Calculated properties

rVV10 run on trigonal Se4Sn2Te2Zr (P3m1, trigonal), +1.5% biaxial strain in the (0001) plane finished: cell volume per atom = 29 Å3/atom
BEEF-vdW run on tetragonal AgCa2 (I4/mmm, tetragonal) finished: product of resistivity and electron mean free path in the ab plane = 13.95 10⁻¹⁶ Ω m², ρ × λ parallel to the c axis = 15.05 10⁻¹⁶ Ω m²
HSE run on tetragonal Al2Pt (I4/mcm, tetragonal) finished: E_form = -0.8 eV atom⁻¹; vs experimental value: Al2Pt (Fm-3m): formation enthalpy = -252 kJ/mol (quoted from the de Boer and Pretorius compilations)
HISS run on hexagonal Ba3InN3 (P6_3/m, hexagonal) finished: theoretical energy gap = 1.4 eV
r²SCAN run on rock-salt cesium fluoride (Fm-3m, cubic), +0.8% uniaxial strain along [001] finished: cell volume per atom = 27 Å3/atom; vs experimental value: unstrained CsF (Fm-3m): volume = 27.11 Å³/atom (diffraction)
GGA-PBEsol run on trigonal Cd4SSe5Zn2 (P3m1, trigonal) finished: frequency of the lowest Γ-point optical mode (negative values denote imaginary frequencies) = 22.60 cm⁻¹
SevenNet-0 (machine-learned potential) run on rhombohedral C2InKO6 (R-3, rhombohedral) finished: Hill-averaged shear modulus GH = 19.21 GPa, Young's modulus (Voigt–Reuss–Hill average) = 49.85 GPa, C11 = 99.70 GPa, C12 = 32.17 GPa, C13 = 27.60 GPa, C33 = 38.49 GPa
HSE run on tetragonal AuNi2Si (I4/mcm, tetragonal) finished: theoretical energy gap = 0.0 eV
r2SCAN+D3(BJ) run on tetragonal HfN4Ti3 (I4/mmm, tetragonal) finished: E_form = -2.0 eV atom⁻¹
HSE run on SnSi7 (Cm) finished: frequency of the lowest Γ-point optical mode (negative values denote imaginary frequencies) = 77.86 cm⁻¹
TM run on NaTi2BiO6 (R3) finished: theoretical minimum direct band gap = 2.720 eV; vs experimental value: Bi0.5Na0.5TiO3 (rhombohedral perovskite, R3c): band gap = 3.07 eV (powder, UV-vis absorption)
PBEsol+D3(BJ) run on rhombohedral HMgNSr (R3m, rhombohedral) (remark: doubtful) finished: direction-averaged hole mass mh (harmonic mean) = 1.946 m_e
r2SCAN+D3(BJ) run on monoclinic Br2Se2Zr (C2/m, monoclinic), -3.6% biaxial strain in the (001) plane, other dimensions held finished: frequency of the lowest Γ-point optical mode (negative values denote imaginary frequencies) = 64.32 cm⁻¹
GW (G₀W₀@r2SCAN) run on trigonal Cs4PbSb4Sn3 (P3m1, trigonal), -2.4% biaxial strain in the (10-10) plane, other dimensions held finished: theoretical energy gap = 0.4 eV
SevenNet-l3i5 (machine-learned potential) run on Ca2AlNO2 (Cmc21) finished: cell volume per atom = 15 Å3/atom
MACE-MPA-0 (machine-learned potential) run on AgSeO3 (P21/m), +1.5% biaxial strain in the (001) plane finished: cell volume per atom = 14 Å3/atom
r²SCAN run on tetragonal BaGaSr2 (P4mm, tetragonal) finished: phonon resistivity ρph perpendicular to c at room temperature = 46.18 μΩ·cm, c-axis resistivity due to electron-phonon scattering at room temperature = 57.86 μΩ·cm, electron-phonon coupling strength λ = 0.278, 300 K electron mean free path = 7.734 nm
r2SCAN+rVV10 run on orthorhombic MgO4Sn3 (Amm2, orthorhombic) finished: direction-averaged hole mass mh (harmonic mean) = 0.768 m_e
mBJ run on rhombohedral InGaZnO4 (IGZO) (R3m, rhombohedral), +1% biaxial strain in the (10-10) plane finished: theoretical minimum direct band gap = 2.808 eV; vs experimental value: unstrained InGaZnO4 (R-3m): band gap = 3.27 eV (powder, optical gap)
DFT-LDA run on Ga3As2Sb (P3m1) finished: cell volume per atom = 24 Å3/atom
rigid-ion Morse (force field) run on trigonal GeMgO6Sc2 (P-3m1, trigonal) (remark: without LO-TO splitting) finished: highest phonon wavenumber at q = 0 (without LO–TO splitting) = 925 cm⁻¹
GGA-PBEsol run on trigonal Cd2HgS6Zn3 (P3m1, trigonal), -2% biaxial strain in the (10-10) plane finished: cell volume per atom = 22 Å3/atom
DFT-LDA run on cubic HfMgPd2 (Fm-3m, cubic) finished: E_form = -0.7 eV atom⁻¹
PET-OMAD-S (machine-learned potential) run on monoclinic Ga3Sc4Si5 (Cm, monoclinic) finished: bulk modulus = 83 GPa
PET-OMat-S (machine-learned potential) run on trigonal AlAsIn2P2 (P3m1, trigonal) (remark: without LO-TO splitting) finished: highest phonon wavenumber at q = 0 (without LO–TO splitting) = 413 cm⁻¹
r²SCAN run on rhombohedral AuSbSn2 (R-3m, rhombohedral), +3% biaxial strain in the (0001) plane finished: a-axis length = 4.323 Å, lattice parameter c = 19.46 Å, theoretical density = 8.798 g cm⁻³, average distance from each atom to its closest neighbor = 2.928 Å, smallest first-neighbour distance of gold = 2.874 Å, longest Au–neighbour distance in the first coordination sphere = 2.874 Å
GGA-PBEsol run on trigonal MgS2TeZn2 (P3m1, trigonal) finished: frequency of the lowest Γ-point optical mode (negative values denote imaginary frequencies) = 45.02 cm⁻¹
GGA-PBEsol run on orthorhombic AlTa (Cmmm, orthorhombic) finished: electron-phonon coupling strength λ = 0.250, 300 K electron mean free path = 15.39 nm
GGA-PBEsol run on rhombohedral Ag3Ir2 (R-3m, rhombohedral) finished: frequency of the lowest Γ-point optical mode (negative values denote imaginary frequencies) = 38.96 cm⁻¹
r2SCAN+D3(BJ)-ATM run on tetragonal CaNRh (P4/mmm, tetragonal) finished: cell volume per atom = 16 Å3/atom
PET-OMat-S (machine-learned potential) run on orthorhombic AlGaS2Se2Sr (Ama2, orthorhombic) finished: Hill-averaged shear modulus GH = 18.61 GPa, Young's modulus (Voigt–Reuss–Hill average) = 46.73 GPa, maximum phonon frequency at Γ (simulation cell) = 432.0 cm⁻¹, mixing energy relative to SrGa2S2Se2 and SrAl2S2Se2 in the Cccm structure = 0.687 meV atom⁻¹, Poisson's ratio (Voigt–Reuss–Hill average) = 0.255, longitudinal acoustic velocity (polycrystalline average) = 3.915 km/s
PET-OMat-S (machine-learned potential) run on monoclinic AlNaS2 (C2, monoclinic) finished: frequency of the lowest Γ-point optical mode (negative values denote imaginary frequencies) = 26.01 cm⁻¹